GGA-PBEsol gives rock-salt LiBr in Fm-3m (remark: without LO-TO splitting) a top zone-centre optical mode of 180 1/cm. Experimentally, LiBr (Fm-3m) has a highest zone-centre phonon of 171 cm⁻¹ (film, 295 K, far-infrared transmission minimum).

GGA-PBEsol predicts that wurtzite magnesium selenide (remark: without LO-TO splitting) has a top zone-centre optical mode of 289 1/cm.

GGA-PBEsol predicts that silver subfluoride (Ag2F) (+1% [1-100] uniaxial strain) (remark: without LO-TO splitting) has a top zone-centre optical mode of 256 1/cm.

GGA-PBEsol predicts that TiRu3Ta2 in P-3m1 (remark: without LO-TO splitting) has a top zone-centre optical mode of 218 1/cm.

SevenNet-0 (machine-learned potential) gives CrB-type niobium monoboride in Cmcm (remark: without LO-TO splitting) a top zone-centre optical mode of 582 1/cm.

GGA-PBEsol gives half-Heusler ZrNiGe in F-43m (remark: without LO-TO splitting) a top zone-centre optical mode of 254 1/cm.

GGA-PBEsol predicts that MgSnP in P4/nmm (remark: without LO-TO splitting) has a top zone-centre optical mode of 353 1/cm.

GGA-PBEsol predicts that SnO2 (tin dioxide) in I-42d (remark: without LO-TO splitting) has a top zone-centre optical mode of 787 1/cm. Measurements on SnO2 (rutile, P42/mnm) find a highest zone-centre phonon of 782 cm⁻¹ (single crystal, B2g, Raman active).

GGA-PBEsol predicts that Rb2SiF6 (rubidium hexafluorosilicate) in Fm-3m (remark: without LO-TO splitting) has a top zone-centre optical mode of 718 1/cm. In experiments on it, the highest zone-centre phonon is 732 cm⁻¹ (powder, infrared absorption in Nujol mull).

GGA-PBEsol predicts that rocksalt titanium nitride in Fm-3m (ε = -3.6% along [110], all other strain components zero) (remark: without LO-TO splitting) has a top zone-centre optical mode of 598 1/cm.

GGA-PBEsol predicts that Be (beryllium) in P63/mmc (remark: without LO-TO splitting) has a top zone-centre optical mode of 697 1/cm.

GGA-PBEsol gives LuNi2Ga2 in I4/mmm (remark: without LO-TO splitting) a top zone-centre optical mode of 270 1/cm.

r²SCAN gives ordered Sc0.5In0.5N in P4/mmm (remark: without LO-TO splitting) a top zone-centre optical mode of 523 1/cm.

PET-OMat-S (machine-learned potential) gives D022 titanium trialuminide (under 6 GPa pressure) (remark: without LO-TO splitting) a top zone-centre optical mode of 372 1/cm.

PET-OMAD-S (machine-learned potential) predicts that BAlSb2 in R3m (remark: without LO-TO splitting) has a top zone-centre optical mode of 541 1/cm.

PET-OMAD-S (machine-learned potential) gives L12 TiIr3 in Pm-3m (remark: without LO-TO splitting) a top zone-centre optical mode of 208 1/cm.

PET-OMat-S (machine-learned potential) predicts that TiTaAl2 in I4/mmm (remark: without LO-TO splitting) has a top zone-centre optical mode of 306 1/cm.

GGA-PBEsol predicts that Pt2Ga3 in P-3m1 (remark: without LO-TO splitting) has a top zone-centre optical mode of 223 1/cm.

PET-OMat-S (machine-learned potential) gives hcp hafnium (+2.25% [1-100]/[11-20] shear strain) (remark: without LO-TO splitting) a top zone-centre optical mode of 97 1/cm.

PET-OMat-S (machine-learned potential) predicts that PtTe in P-6m2 (remark: without LO-TO splitting) has a top zone-centre optical mode of 64 1/cm. Measurements on PtTe (R-3m) find a highest zone-centre phonon of 185.1 cm⁻¹ (film, Raman).

PET-OMAD-S (machine-learned potential) predicts that WSiC2 in P63mc (remark: without LO-TO splitting) has a top zone-centre optical mode of 776 1/cm.

PET-OMAD-S (machine-learned potential) predicts that zincblende gallium arsenide (under 6 GPa pressure) (remark: without LO-TO splitting) has a top zone-centre optical mode of 285 1/cm. Experiment gives GaAs (F-43m) at ambient pressure a highest zone-centre phonon of 269.1 cm⁻¹ (polycrystal, 295 K, micro-Raman).

GGA-PBE predicts that zincblende zinc oxide (+2.4% biaxial (001) strain at constant perpendicular cell length) (remark: without LO-TO splitting) has a top zone-centre optical mode of 333 1/cm. Measurements on ZnO (P63mc) find a highest zone-centre phonon of 552 cm⁻¹ (the silent B1 mode, at 10 K, by inelastic neutron scattering, on a single crystal).

GGA-PBEsol predicts that ordered Sc0.5Al0.5N in R3m (remark: without LO-TO splitting) has a top zone-centre optical mode of 687 1/cm.